Calculated properties

formula, symmetry, system, method, remark, result, experiment
monoclinic LiY2FeO6, P21/c, -, PBE, -, volume per atom 10.8 Å³/atom, -
monoclinic KMn2O4, P21/m, -, r2SCAN+U, -, volume per atom 13.5 Å³/atom, -
orthorhombic Sc(CN2)F, Pmmm, -, r²SCAN, -, formation energy from the elements -1.75 eV atom⁻¹, -
BaAl2TeSe3, C2, -, HSEsol, -, total magnetic moment per atom 0.00 μB/atom, -
tetragonal Ba3Yb2O5Cl2, I4/mmm, -, r2SCAN+rVV10, -, formation energy from the elements -3.25 eV atom⁻¹, -
tetragonal ordered Li4Sn0.5Si0.5, P4/m, -, the RPA on formation and cohesion (on PBEsol's orbitals), from white Sn, formation energy in the random phase approximation -0.31 eV atom⁻¹, -
monoclinic Zr3Te2S2Cl4, P2, -, HSEsol, -, volume per atom 28.5 Å³/atom, -
tetragonal CaPbF4, I41/amd, -, r²SCAN, -, crystal density 5.84 g cm⁻³; cohesive energy 4.78 eV atom⁻¹, -
orthorhombic FeO2H, Pnnm, -, r²SCAN, -, maximum atomic magnetic moment μ_max 3.85 Bohr magnetons; volume magnetization μ_0M 0.00 T; magnetic energy difference ΔE = E_other − E_FM (lowest-energy other order) -256 meV per magnetic atom, "FeO2H (Pnma): ordered moment = 3.64 μB (for Fe, at 65 K, by neutron diffraction, on a powder); FeO2H (goethite, Pnma): saturation magnetisation = 0.0025 T (weak parasitic ferromagnetism, approximate)"
monoclinic Ca2(C2O4)Cl2·2H2O, C2/m, -, r2SCAN+rVV10, -, volume per atom 11.5 Å³/atom, volume = 11.88 Å³/atom (diffraction)
ZrNCl, R-3m, -, r²SCAN, -, total magnetic moment per atom 0.00 μB/atom, -
beta-Fe2O(PO4), I41/amd, -, r²SCAN, -, maximum atomic magnetic moment μ_max 3.71 Bohr magnetons; magnetic energy difference ΔE = E_other − E_FM (lowest-energy other order) -90 meV per magnetic atom, "Fe2O(PO4) (Pnma): ordered moment = 4.22 μB (for Fe, the larger of two iron sites, at 12.1 K)"
CsPt2IrSe6, P-31m, -, r2SCAN+rVV10, -, formation energy from the elements -0.61 eV atom⁻¹, -
orthorhombic LuTa4B5, Cmcm, -, PBE, -, total magnetic moment per atom 0.00 μB/atom, -
rhombohedral BaHgO2, R-3m, -, r2SCANh, -, formation energy from the elements -1.77 eV atom⁻¹, -
orthorhombic MgZrNb2N4, Pmma, -, r²SCAN, -, total magnetic moment per atom 0.00 μB/atom, -
tetragonal La2PdSe4, P4/mmm, -, r2SCAN+rVV10, -, total magnetic moment per atom 0.00 μB/atom, -
monoclinic Ag3CoF6, C2/m, -, r2SCAN+U, -, formation energy from the elements -1.50 eV atom⁻¹, -
monoclinic NaFe2O3, P2, -, r2SCAN+U, -, maximum atomic magnetic moment μ_max 3.86 Bohr magnetons; volume magnetization μ_0M 0.00 T; magnetic energy difference ΔE = E_other − E_FM (lowest-energy other order) -39 meV per magnetic atom, -
rhombohedral BiGaSe2, R-3m, -, r2SCAN+rVV10, -, total magnetic moment per atom 0.00 μB/atom, -
rhombohedral TbMg9, R-3m, -, PBE, -, volume per atom 23.7 Å³/atom, -
orthorhombic SrAg2SiS4, I222, -, r²SCAN, -, total magnetic moment per atom 0.00 μB/atom, -
cubic LiSrBi, F-43m, -, r²SCAN, -, total magnetic moment per atom 0.00 μB/atom, -
D022 VNi3, -, -, r²SCAN, -, crystal density 8.68 g cm⁻³; signed distance to the hull of all other phases (positive above) -47 meV atom⁻¹; cohesive energy 4.88 eV atom⁻¹; D(E_F) 0.55 per eV per atom, -
rhombohedral Mn2Se3, R3m, -, r²SCAN, -, volume per atom 21.5 Å³/atom, -
ReBe2, Fd-3m, -, PBE, -, total magnetic moment per atom 0.00 μB/atom, -
CsCuTe, Cmcm, -, PBE, -, theoretical band gap E_g 1.63 eV, -
tetragonal KPt3P, P4/nmm, -, r²SCAN, -, volume per atom 18.1 Å³/atom, -
monoclinic KMnO2, C2/m, -, r2SCAN+U, -, volume per atom 13.1 Å³/atom, -
cubic LiTl3Cl4, I-43m, -, r2SCAN+rVV10, -, crystal density 5.95 g cm⁻³; cohesive energy 3.14 eV atom⁻¹, -
hexagonal TiAgZn, P63/mmc, -, r²SCAN, -, total magnetic moment per atom 0.00 μB/atom, -
tetragonal NaV2F6, P42/mnm, transition: Curie, r2SCAN linear response, -, width of the magnon spectrum calculated by linear response 91 meV; spin-wave stiffness D from linear response 92 meV Å², -